First-principles data

## WTi5 [P6/mmm]
DFT (LDA) results
remark: doubtful: it includes the strain energy of another functional's geometry
energy of formation: 0.06 eV/atom

## Mg4Rh2PtAu [R-3m]
hybrid DFT (HSE06) results
density of states within about 0.2 eV of the Fermi level: 0.125 states/eV per atom

## Zn3SeTe2 [C2/c]
DFT (r2SCAN) results
density: 6.499 g/cm³
mean distance to the nearest neighbour: 2.675 Å
lattice constant a: 6.885 Å
lattice constant b: 12.25 Å
lattice constant c: 6.848 Å
β of the conventional cell: 110.2 °

## Si7C [Pm], at 7.5 GPa
DFT (PBEsol) results
volume: 16.2 Å³/atom

## Mn4YBaP4 [P4/mmm], at 4.5 GPa
PBEsol+SOC results
density of states within about 0.2 eV of the Fermi level: 0.735 states/eV per atom
largest spin moment on one atom: 1.320 μB
largest orbital moment on one atom, in size: 0.014 μB

## Pb2MoTi3 [Cmmm]
r²SCAN-L results
volume: 18.8 Å³/atom

## Sn2RhHf6 [P-62m]
SevenNet-0 (machine-learned potential) results
volume: 21.3 Å³/atom

## pyrite platinum pernitride, -1.5% biaxial strain in the (111) plane
DFT (LDA) results
calculated band gap: 1.73 eV

## hafnium silicate (HfSiO4) [I41/amd], -0.5% uniaxial strain along [001]
GLLB-SC results
hole mass (harmonic mean over directions): 2.737 m_e

## lithium barium orthosilicate (Li2BaSiO4) [I-42m]
DFT (PBEsol) results
mean electron mass: 0.49 m_e

## CdSr2MoO5 [Immm]
DFT (r2SCAN) results
volume: 16.0 Å³/atom

## Pd3Se2 [R32]
HSEsol results
remark: without LO-TO splitting
top optical phonon: 231 cm-1

## ordered Cs0.5K2.5P [P3m1]
hybrid DFT (HSE06) results
calculated band gap: 0.70 eV

## Sc2Y2GaN5 [R-3m]
GW (G₀W₀@HSE06) results
calculated smallest direct gap: 2.061 eV

## Na2InGaSe4 [Amm2]
hybrid DFT (HSE06) results
mean electron mass: 0.20 m_e

## BaAlTe2F [P4/mmm]
DFT (PBEsol) results
volume: 25.4 Å³/atom

## SrGaTaS5 [C2/c]
DFT (r2SCAN) results
hole mass (harmonic mean over directions): 0.291 m_e

## Na5H4F [R-3m]
PET-MAD-S 1.6 (machine-learned potential) results
shear modulus (Hill average): 23.39 GPa
Young's modulus (Hill average): 53.23 GPa
elastic constant C11: 56.17 GPa
elastic constant C12: 8.46 GPa
elastic constant C13: 8.72 GPa
elastic constant C33: 56.23 GPa

## La2CaSiO6 [R-3]
MACE-MPA-0 (machine-learned potential) results
shear modulus (Hill average): 50.05 GPa
Young's modulus (Hill average): 134.2 GPa
elastic constant C11: 224.1 GPa
elastic constant C12: 89.82 GPa
elastic constant C13: 94.78 GPa
elastic constant C33: 261.3 GPa

## As2SSe2 [R-3m], -1.2% uniaxial strain along [11-20]
HSE06+D3 results
mean electron mass: 0.16 m_e

## SnHf4S5Se5 [P3m1]
r²SCAN+D3(BJ) results
hole mass (harmonic mean over directions): 0.286 m_e

## Pt2MnSc [P4/mmm], -3.6% biaxial strain in the (001) plane
WC results
energy relative to the unstrained cell: 34.17 meV/atom
mean in-plane stress, positive in tension: -9.563 GPa

## B2 RuV
r²SCAN+rVV10 results
volume: 13.3 Å³/atom
experimental value: volume = 13.50 Å³/atom (diffraction)

## PtFe4 [I4/m]
WC results
density of states within about 0.2 eV of the Fermi level: 0.784 states/eV per atom
spin polarisation near the Fermi level: -26.47 %
largest spin moment on one atom: 2.595 μB

## Y3Tl [Pm-3m], +1.5% biaxial strain in the (111) plane
hybrid DFT (HSE06) results
remark: without LO-TO splitting
top optical phonon: 166 cm-1

## CuPbF4 [C2/m]
DFT (PBEsol) results
bulk modulus: 48 GPa

## CaAg2I4 [C2/m]
PET-OMAD-S (machine-learned potential) results
energy of formation: -0.90 eV/atom

## InVO4 [I41/a], +3% shear strain between [100] and [001]
rMS-RPBEl results
remark: doubtful
hole mass (harmonic mean over directions): 1.850 m_e

## L12 Pt3Fe, -0.8% uniaxial strain along [111]
DFT (r2SCAN) results
remark: not the ground state
lattice constant a: 3.887 Å
density: 18.13 g/cm³
mean distance to the nearest neighbour: 2.739 Å
shortest distance from Pt to its first shell of neighbours: 2.739 Å
longest distance from Pt to its first shell of neighbours: 2.758 Å
mean transverse strain: 0.248 %
experimental value: unstrained Pt3Fe (L1_2, Pm-3m): a = 3.871 Å; unstrained Pt3Fe (isoferroplatinum, Pm-3m): density = 18.41 g/cm³ (calculated from X-ray cell)

## BaSc2Te4O12 [P-1]
hybrid DFT (HSE06) results
density: 4.717 g/cm³
mean distance to the nearest neighbour: 1.921 Å
lattice constant a: 5.602 Å
lattice constant b: 7.309 Å
lattice constant c: 8.025 Å
mean distance from the Te site to its 3 nearest neighbours: 1.858 Å

## Ir6AgNi [P4/mmm]
HSE12s results
remark: doubtful: the run may have ended in a false, metastable or unconverged electronic or spin state
net moment: 0.74 μB/atom

## Hf2CrMn3 [R-3m], +2.4% biaxial strain in the (10-10) plane
DFT (PBEsol) results
lattice constant c: 11.97 Å
density: 11.21 g/cm³
mean distance to the nearest neighbour: 2.570 Å
shortest distance from Cr to its first shell of neighbours: 2.437 Å
longest distance from Cr to its first shell of neighbours: 2.466 Å
strain normal to the (10-10) plane: -2.655 %